Simulation summary

HSE06 hybrid DFT gives macedonite (lead titanium oxide) a theoretical Eg^dir of 3.98 eV.

HSE06 hybrid DFT gives Rh2CdSe4 in No. 227 a theoretical Eg^dir of 1.51 eV.

HSE06 hybrid DFT predicts that PaLiN2 in No. 225 has a theoretical Eg^dir of 2.89 eV.

r2SCAN meta-GGA predicts that Al10Ho3RbC10 in No. 194 (remark: 4f levels left out) has a theoretical Eg^dir of 1.25 eV.

HSE06 hybrid DFT gives delta-cesium tin triiodide a theoretical Eg^dir of 2.76 eV.

HSE06 hybrid DFT predicts that trirutile Al2TeO6 has a theoretical Eg^dir of 4.29 eV.

HSE06 hybrid DFT gives Pb2BO3Br in No. 150 a theoretical Eg^dir of 4.38 eV. When it is measured, the band gap is 3.33 eV (UV absorption edge).

HSE06 hybrid DFT predicts that VO5N in No. 11 has a theoretical Eg^dir of 3.10 eV.

HSE06 hybrid DFT gives LaBN2 in No. 167 a theoretical Eg^dir of 3.09 eV.

r2SCAN meta-GGA gives Y2Ca3O6 in No. 5 a theoretical Eg^dir of 4.73 eV.

HSE06 hybrid DFT predicts that WPb2O5 in No. 12 has a theoretical Eg^dir of 4.29 eV. When WPb2O5 (C2/c) is measured, the band gap is 3.4 eV (powder, UV/Vis reflectance edge).

HSE06 hybrid DFT predicts that Hg2GeS4 in I-4 has a theoretical Eg^dir of 2.01 eV.

HSE06 hybrid DFT gives lithium antimonate in No. 70 a theoretical Eg^dir of 4.73 eV.

HSE06 hybrid DFT predicts that Cu3Rb3As2 in No. 166 has a theoretical Eg^dir of 2.09 eV.

HSE06 hybrid DFT predicts that ZnCuAgCl4 in No. 63 has a theoretical Eg^dir of 3.00 eV.

HSE06 hybrid DFT predicts that lithium hexafluoroplumbate in No. 148 has a theoretical Eg^dir of 5.29 eV.

HSE06 hybrid DFT predicts that KCl·H2O in No. 51 has a theoretical Eg^dir of 6.52 eV.

HSE06 hybrid DFT gives SnCs2Cl4 in No. 42 a theoretical Eg^dir of 2.50 eV.

HSE06 hybrid DFT gives GeAsSe in Pnna a theoretical Eg^dir of 2.42 eV.

HSE06 hybrid DFT gives PbTi2O6 in P-31m a theoretical Eg^dir of 2.90 eV.

HSE06+D3 predicts that lead(IV) oxide in No. 137 has a theoretical Eg^dir of 0.96 eV, a mass per unit volume of 10.60 g/cc and an energy relative to the most stable decomposition products of 60 meV atom⁻¹. Measurements on PbO2 (plattnerite, P42/mnm) find a density of 9.64 g/cm³.

HSE06+D3 predicts that Zr2N2ClF in No. 164 has a theoretical Eg^dir of 3.17 eV, a mass per unit volume of 5.22 g/cc and an energy relative to the most stable decomposition products of 17 meV atom⁻¹.

HSE06 hybrid DFT predicts that Li2MgCl4 in Imma has a theoretical Eg^dir of 6.92 eV.

HSE06 hybrid DFT gives SnPdF8 in No. 5 a theoretical Eg^dir of 3.16 eV.